PBE predicts that a (0 0 1) slab of diamond cubic silicon [Fd-3m] (film thickness: 12.2 Å, termination: H) has an ionization potential of 5.0 eV.
LDA gives a (11-20) slab of NaAlSSe [R3m] (slab thickness = 12.6 Å) an ionization potential of 5.1 eV.
PBEsol gives a (0001) slab of beta-tin(IV) nitride (slab thickness = 5.2 Å) an ionization potential of 5.7 eV. In the lab, Sn3N4 (Fd-3m) shows an ionisation energy of 5.9 eV (film).
WC predicts that the (10-10) surface of w-BN [P63mc] (8.8 Å film) has an ionization potential of 6.4 eV.
PBE predicts that the (11-20) surface of GaAlAs2 [P3m1] (8.1 Å film) has an ionization potential of 5.3 eV.
TPSS gives a (0 1 0) slab of Al4AsSb3 [Cm] (slab thickness = 4.3 Å) an ionization potential of 5.3 eV.
PBEsol predicts that a (1 0 0) slab of copper antimony disulfide [Pnma] (slab thickness = 9.0 Å) has an ionization potential of 5.1 eV. When CuSbS2 (Pnma) is measured, the ionisation energy is 4.98 eV (thermally treated, after in vacuo surface cleaning, residual Na and oxide, XPS).
PBEsol+D3(BJ) predicts that a sheet of InS [P63/mmc] (2 layers) has an ionization potential of 6.0 eV.
AM05 gives the (11-20) surface of wurtzite ZnTe [P63mc] (12.8 Å film) an ionization potential of 5.2 eV. As measured, ZnTe (phase not stated) has an ionisation energy of 5.76 eV (photothreshold).
HSEsol gives a (0 1 0) slab of bismuth antimonide [P21/m] (slab thickness = 6.7 Å) an ionization potential of 4.8 eV.
PBE predicts that a (1 1 0) slab of germanium [Ia-3] (film thickness: 4.9 Å, termination: H) has an ionization potential of 4.9 eV.
LDA gives a (0 1 0) slab of In2GaAl2As5 [Cm] (slab thickness = 6.2 Å) an ionization potential of 5.2 eV.
r2SCAN+rVV10 predicts that an ultrathin sheet of 1T-hafnium diselenide (layer count 4) has an ionization potential of 5.8 eV.
LDA gives an ultrathin sheet of 3R-molybdenum disulphide [R3m] (1L) an ionization potential of 6.2 eV. In the lab, MoS2 (2H monolayer, P63/mmc) shows an ionisation energy of 6.02 eV (monolayer, UPS).
LDA gives a (1 1 0) slab of cubic gallium(III) nitride (slab thickness = 7.9 Å) an ionization potential of 6.1 eV. Measurements on GaN (P63mc) find an ionisation energy of 7.5 eV (p-type; sum of electron affinity and band gap).
HSE03 gives a (11-20) slab of In4AlP3As2 [R3m] (slab thickness = 8.3 Å) an ionization potential of 5.5 eV.
HSE06@PBE predicts that a (1 1 0) slab of GeSi3 [Pmma] (film thickness: 6.9 Å, termination: H) has an ionization potential of 5.8 eV.
r2SCAN+rVV10 gives a (11-20) slab of SnSi2 [P3m1] (film thickness: 4.1 Å, termination: H) an ionization potential of 5.2 eV.
rev-vdW-DF2 gives a sheet of Sn2AsBr [Pmn21] (2 layers) an ionization potential of 5.3 eV.
PBEsol gives the (010) surface of MgZn3O4 [Cm] (4.9 Å film) an ionization potential of 5.8 eV.
HSE06@PBE gives a (1 0 0) slab of Al5P4As [I-4] (slab thickness = 17.4 Å) an ionization potential of 5.6 eV.
PBE predicts that a sheet of W2MoS5Se (remark: doubtful) has an ionization potential of 5.8 eV.
r2SCAN gives a (0 0 1) slab of rock-salt magnesium selenide (slab thickness = 10.9 Å) an ionization potential of 5.6 eV.
PBEsol predicts that a sheet of HfS3 has an ionization potential of 5.9 eV.
PBEsol gives a (0 1 0) slab of In3GaAs2Sb2 [Cm] (slab thickness = 4.4 Å) an ionization potential of 5.0 eV.
LDA gives a (0 0 1) slab of barium carbonate [Pnma] (slab thickness = 4.4 Å) an ionization potential of 4.8 eV.
PBE predicts that a (11-20) thin film of indium(III) nitride (approximately 7 Å thick, with Al on the outermost In sites) has an ionization potential of 5.5 eV.
HSE06@PBE predicts that an ultrathin sheet of Ga3Te2Se [Cm] (layer count 2) (remark: doubtful) has an ionization potential of 5.4 eV.
rev-vdW-DF2 gives an ultrathin sheet of GST124 [R3m] (1L) (remark: doubtful) an ionization potential of 4.8 eV.
WC gives a (11-20) slab of ferroelectric lithium tantalate (slab thickness = 5.1 Å) an ionization potential of 6.2 eV.
vdW-DF-cx predicts that a (1 0 0) slab of SnSiO4 [P-421m] (slab thickness = 8.9 Å) has an ionization potential of 7.8 eV.
r2SCAN predicts that a (1 0 0) slab of SrBiO2I [Cmcm] (slab thickness = 8.8 Å) has an ionization potential of 5.7 eV.